| Crystal | Symmetry | Case | Method | Remark | Result | expt. |
|---|---|---|---|---|---|---|
| MnCo$_{2}$Ni | Pmm2 | - | PET-OMat-S (machine-learned potential) | - | mean atomic volume 11.0 Å³ per atom | - |
| FeCo | R-3m | - | LDA | - | magnetization M 2.08 μ_B/atom | FeCo (phase not stated): saturation moment per atom 2.4 μB (293 K) |
| Mg$_{4}$PI$_{5}$ | P$\bar{6}$2m | - | WC | - | CBM effective mass 0.23 m_e | - |
| Sc6CoTe2 | P-62m | -1% uniaxial strain along [0001] | PBEsol | - | mean lateral strain ε$_{lat}$ 0.261 % | - |
| Hf$_{2}$ZrNbO$_{8}$ | P2 | - | PBE | - | enthalpy of formation -3.23 eV/atom | - |
| AlCo3 | P-6m2 | - | WC | doubtful: it includes the strain energy of another functional's geometry | enthalpy of formation -0.06 eV/atom | - |
| SnGe$_{3}$Se$_{4}$ | Pm | - | LDA | - | hole conductivity effective mass (directional harmonic mean) 0.388 m_e | - |
| hexagonal gadolinia | P$\bar{3}$m1 | -2% uniaxial strain along [11-20] | PBEsol | - | mean lateral strain ε$_{lat}$ 0.917 % | - |
| Mo$_{2}$SeTe$_{3}$ | P$\bar{6}$m2 | -1% biaxial strain in the (0001) plane | rev-vdW-DF2 | - | E$_{strained}$ − E$_{unstrained}$ 2.713 meV atom⁻¹; average in-plane normal stress (+ tensile, − compressive) -1.727 GPa | - |
| PtAu$_{2}$CdZn$_{4}$ | R$\bar{3}$m | - | MACE-MPA-0 (machine-learned potential) | - | single-crystal elastic constant C11 142.6 GPa; single-crystal elastic constant C12 95.71 GPa; single-crystal elastic constant C13 60.37 GPa; single-crystal elastic constant C33 140.7 GPa; single-crystal elastic constant C44 2.78 GPa | - |
| AlB$_{3}$N$_{2}$P$_{2}$ | Amm2 | - | PET-MAD-S 1.6 (machine-learned potential) | - | lowest zone-center optical phonon frequency (negative if imaginary) 216.6 1/cm | - |
| Nb2TeC | Imm2 | - | r2SCAN | - | density of states at the Fermi level 0.303 states/eV per atom; average Fermi velocity 4.466 10⁵ m/s | - |
| KSn4P3O12 | R3c | +2.4% biaxial strain in the (0001) plane | SevenNet-l3i5 (machine-learned potential) | doubtful: this method may have relaxed the cell to another structure than the given one | E$_{strained}$ − E$_{unstrained}$ 1.617 meV atom⁻¹; average in-plane normal stress (+ tensile, − compressive) 0.530 GPa | - |
| Mo$_{2}$Se$_{3}$Te | P3m1 | +1.6% biaxial strain in the (0001) plane | GLLB-SC | - | calculated E$_{g}$ (direct) 1.103 eV | Mo2Se3Te (alloy, P63/mmc): optical gap 1.42 eV (1 layer, photoluminescence peak) |
| GaAlSb$_{2}$ | P3m1 | - | PBE | - | lowest zone-center optical phonon frequency (negative if imaginary) 43.82 1/cm | - |
| 4H-cadmium(II) iodide | - | - | PBEsol+D3 | - | mean atomic volume 34.3 Å³ per atom | CdI2 (P3m1): volume 35.47 Å³/atom (diffraction) |
| GeSiC$_{2}$ | P3m1 | +1% biaxial strain in the (0001) plane | PET-OMat-S+D3(BJ) (machine-learned potential) | - | mean atomic volume 11.3 Å³ per atom | - |
| Sc$_{3}$AlN$_{4}$ | Cmmm | - | r2SCAN | doubtful: it includes the strain energy of another functional's geometry | enthalpy of formation -1.93 eV/atom | - |
| spinel CdSc$_{2}$S$_{4}$ | - | - | PET-OMat-S (machine-learned potential) | - | enthalpy of formation -1.57 eV/atom | - |
| SnSiO4 | P2 | +1.6% biaxial strain in the (100) plane, other dimensions held | PBE | - | E$_{strained}$ − E$_{unstrained}$ 1.241 meV atom⁻¹; average in-plane normal stress (+ tensile, − compressive) 1.156 GPa | - |
| Sb2S2Te | I4/mmm | - | PBE | - | mean atomic volume 25.9 Å³ per atom | - |
| FeAlNP | P3m1 | on the lattice of FeAlNAs | HSE06 | - | calculated band gap 0.00 eV | - |
| BiRuFe$_{2}$O$_{6}$ | R3 | - | LDA | doubtful | magnetization M 0.10 μ_B/atom | - |
| B2 TiRu | Pm$\bar{3}$m | - | LDA | - | mean density of states in a window of roughly ±0.2 eV centred on E$_{F}$ 0.275 states/eV per atom; average Fermi velocity 6.836 10⁵ m/s; Voigt–Reuss–Hill shear modulus 117.7 GPa; Young's modulus E in the Hill approximation 305.1 GPa; single-crystal elastic constant C11 467.5 GPa; single-crystal elastic constant C12 140.3 GPa | - |